First-principles data

Q: What does LC-ωPBE give for NaKRbAs (space group P63mc)?
A: The atomic volume is 33.4 Å³/atom.

Q: What does r2SCAN meta-GGA give for Ta2BaAs2O11 (space group R-3m)?
A: The atomic volume is 15.6 Å³/atom.

Task: estimate the r2SCAN+D3(BJ) result for Pb3Sn3C4Ge2 (space group Pmm2).
Answer: electronic density of states near the Fermi level (within about 0.4 eV) 0.139 states/eV per atom

Task: estimate the r2SCAN meta-GGA result for Zn2CdMg3Te6 (space group Cm).
Answer: directional harmonic mean hole mass ⟨1/mh*⟩⁻¹ 0.419 m0

Q: What does HSE06 hybrid DFT give for CaInSn (space group P63/mmc) (at 1 GPa)?
A: The calculated electronic band gap is 0.00 eV.

Task: estimate the DFT-LDA result for LiHfRhGe (space group F-43m).
Answer: lowest zone-center optical phonon frequency (negative if imaginary) 178.4 cm-1

Q: What does DFT (PBEsol) give for GaSiO3 (space group P-31m) ([1-100]–[0001] shear strain: +2.25%)?
A: The directional harmonic mean hole mass ⟨1/mh*⟩⁻¹ is 0.575 m0, the strain energy is 0.757 meV atom⁻¹ and the stress in shear is 0.939 GPa.

Q: What does HSE06+BSE give for PbNiH6 (space group R-3m) ((10-10) plane strained biaxially by -1.2%)?
A: The index of refraction at 589 nm (excitons included) is 3.374.

Task: estimate the PET-OMAD-S+D3(BJ) (machine-learned potential) result for C2H4N2O2 (space group P21/c).
Answer: atomic volume 8.4 Å³/atom
Experimentally, it has a volume of 8.97 Å³/atom (100 K, diffraction).

Q: What does SCAN give for SnCdMg2O4 (space group Imm2)?
A: The calculated minimum vertical band gap is 1.942 eV.

Task: estimate the DFT-LDA result for HgP2 (space group R3m).
Answer: calculated electronic band gap 0.00 eV

Task: estimate the PET-OMAD-S (machine-learned potential) result for GaInCu2S4 (space group I-42m).
Answer: isotropic shear modulus μ (Hill approximation) 27.56 GPa, Young's modulus (Voigt–Reuss–Hill average) 73.95 GPa, elastic stiffness constant C11 100.7 GPa, elastic stiffness constant C12 69.33 GPa, elastic stiffness constant C13 66.80 GPa and elastic stiffness constant C33 94.98 GPa